Formula	Symmetry	System	Theory	Remark	Result	lab value
VCoSi	F-43m	-3% biaxial strain in the (001) plane	DFT (r2SCAN)	-	electron effective mass 0.26 m_e	-
GeBi₂Te₄	-	2D sheet	DFT (r2SCAN)	doubtful	electron affinity 4.86 eV	-
Ni	Fm3̄m	-	DFT-PBEsol	-	density of states within about 0.2 eV of the Fermi level 1.620 states/eV per atom; mean Fermi velocity 2.935 10⁵ m/s; spin polarisation near the Fermi level -79.21 %; largest spin moment on one atom 0.695 μB	ordered moment = 0.62 μB (for Ni, neutron scattering)
GeS	R3m	-4.5% biaxial strain in the (0001) plane	DFT-PBEsol	-	lattice constant a 3.590 Å; density 4.702 g/cm³; mean distance to the nearest neighbour 2.505 Å; shortest distance from S to its first shell of neighbours 2.505 Å; strain normal to the (0001) plane 5.757 %	unstrained GeS (amorphous): density = 3.31 g/cm³ (freshly precipitated powder)
LiPO₂	P4mm	-	rev-vdW-DF2	without LO-TO splitting	highest zone-center phonon 587 cm-1	-
AgMo	Cmmm	(100)-plane biaxial strain: -0.8%	DFT-PBEsol	-	volume 15.7 Å³/atom	-
Sc₂GaInN₄	P3m1	P3m1 configuration, 10% heteroatomic pairs	DFT-PBEsol	-	formation energy -1.02 eV/atom	-
TiZrSi₂	Pmn2₁	uniaxially strained by -1.5% along [010]	DFT-PBEsol	-	volume 15.8 Å³/atom	-
Co₆NbTa	P4/mmm	(001)-plane biaxial strain: +1.6%	DFT-PBEsol	-	density of states within about 0.2 eV of the Fermi level 1.043 states/eV per atom; mean in-plane stress, positive in tension 6.293 GPa	-
GaInSSe	-	2D sheet, biaxial in-plane strain ε = +1.5%	DFT-PBEsol	-	electron affinity 4.55 eV	-
Pd₂LiAs	Fm3̄m	-	DFT (r2SCAN)	-	lowest optical phonon at the zone centre (negative if imaginary) 95.65 cm⁻¹	-
siderite (FeCO₃)	-	-	DFT-PBE	-	density of states within about 0.2 eV of the Fermi level 0.883 states/eV per atom; spin polarisation near the Fermi level -100 %; largest spin moment on one atom 3.515 μB	ordered moment = 5 μB (calcite type, for Fe, neutron diffraction)
As	Im-3m	at 0.5 GPa	SCAN	-	density of states at the Fermi level 0.475 states/eV per atom; mean Fermi velocity 15.63 10⁵ m/s	-
Fe₃Mn₂	Fmmm	uniaxially strained by -2.4% along [010]	DFT-PBEsol	-	density of states within about 0.2 eV of the Fermi level 1.307 states/eV per atom; spin polarisation near the Fermi level 43.42 %; largest spin moment on one atom 2.200 μB; energy relative to the unstrained cell 4.573 meV/atom; uniaxial stress, positive in tension -5.607 GPa	-
Sn₄S₅TeSe₂	Cm	-	optB88-vdW	-	volume 26.8 Å³/atom	-
wurtzite-derived MoZn₃N₄	-	-	WC	-	calculated band gap 2.11 eV	-